Calculated properties

With r2SCAN, we obtain for Cs3BS3 (P63/m) a cell volume per atom of 51.9 Å³/atom. Measurements on Cs3BS3 (P21/c) find a volume of 33.02 Å³/atom (diffraction). With Stillinger-Weber (force field), we obtain for ordered Hg₀.₅Zn₀.₅S (Cm, No. 8) a compression modulus of 76 GPa. Calculations on ordered CuGaSeTe₀.₅S₀.₅ (C2, No. 5) with LDA yield a hole eff. mass (directional harmonic avg.) of 0.154 m_0, a formation energy referenced to the I212121 phases of CuGaSeTe and CuGaSeS of 1.584 meV per atom, a Hill-averaged shear modulus GH of 33.55 GPa, a polycrystalline Young's modulus (Hill) of 87.63 GPa, a max. Γ phonon freq. (computed cell) of 329.3 cm^-1 and a Hill-averaged Poisson ratio of 0.306. With PBEsol, we obtain for K₂PtS₂ (Cmc2₁, No. 36) a Debye temperature from elastic constants of 213.4 K. Calculations on La₃BiO₃ (C2/m, No. 12) with HISS yield a theoretical band gap of 1.25 eV. With HSE06, we obtain for LaAgZnGa₂ (I4̄m2, No. 119) a theoretical band gap of 0.00 eV. Calculations on In₆P₅As (Pmm2, No. 25) with LDA yield a formation energy per atom of -0.22 eV per atom. Calculations on ordered AlP₀.₄As₀.₄Sb₀.₂ (R3m, No. 160) (P = 1.5 GPa) with r2SCAN yield a cell volume per atom of 22.7 Å³/atom. Calculations on Sr₂AuP (R3m, No. 160) with PBEsol yield an average electron effective mass of 0.36 m_0. With PBEsol, we obtain for Hg2Mg3S4Se (R3m) a compression modulus of 56 GPa. With HSE06, we obtain for Zn2SiSeS3 (P1) (remark: doubtful) a hole eff. mass (directional harmonic avg.) of 0.700 m_0. Calculations on LaHTeS (Pm) with MS1 yield a formation energy per atom of -1.20 eV per atom. With PET-OMAD-S (machine-learned potential), we obtain for Zn₄Hf₄BiSb₃ (I4mm, No. 107) a cell volume per atom of 20.9 Å³/atom. Calculations on Ca₃Zn₃BiAs₂H₃ (R3, No. 146) with PBEsol yield an average electron effective mass of 0.27 m_0. With WC, we obtain for NbAl (Cmmm, No. 65) a cell volume per atom of 16.5 Å³/atom. With MACE-MPA-0+D3(BJ) (machine-learned potential), we obtain for LiBiOSe (P4/nmm, No. 129) an elastic modulus C44 of 30.16 GPa, a Hill-averaged Poisson ratio of 0.288, a longitudinal acoustic velocity (polycrystalline average) of 4.003 km/s, a shear sound speed (polycrystalline) of 2.186 km/s and a Debye temperature from elastic constants of 280.3 K. With PBEsol, we obtain for W2SeO5 (I4/mmm) a compression modulus of 200 GPa. With WC, we obtain for Mg₃CdZn₂O₆ (P3m1, No. 156) a cell volume per atom of 12.7 Å³/atom. Calculations on ordered SbSe₁.₅S₀.₅ (Cm, No. 8) with PET-MAD-S 1.6+D3(BJ) (machine-learned potential) yield a Hill-averaged shear modulus GH of 12.96 GPa, a polycrystalline Young's modulus (Hill) of 32.85 GPa, a max. Γ phonon freq. (computed cell) of 317.5 cm^-1, a formation energy referenced to the C2/m phases of SbSe₂ and SbS₂ of -5.553 meV per atom and a Hill-averaged Poisson ratio of 0.267. Calculations on ordered Ba₀.₅Sr₀.₂₅Ca₀.₂₅Se (Cmmm, No. 65) with PET-OMat-S+D3(BJ) (machine-learned potential) yield a shear sound speed (polycrystalline) of 2.359 km/s and a Debye temperature from elastic constants of 244.8 K. With r2SCAN, we obtain for Ba₂CdH₆ (Fm3̄m, No. 225) a static εr of 20.4. Calculations on NbCuAg (P63/mmc) with MACE-MPA-0 (machine-learned potential) yield a shear sound speed (polycrystalline) of 2.292 km/s and a Debye temperature from elastic constants of 307.5 K. Calculations on NbZn2 (P6/mmm) with HSE06 yield a theoretical band gap of 0.00 eV. Calculations on ordered MgNi₂As₀.₅P₁.₅ (Amm2, No. 38) ([100]–[001] shear strain: +1.8%) with r2SCAN yield a N(E) within ~0.2 eV of EF of 0.423 states/eV per atom, a strain energy Es of 0.429 meV per atom and a shear stress component of 0.573 GPa.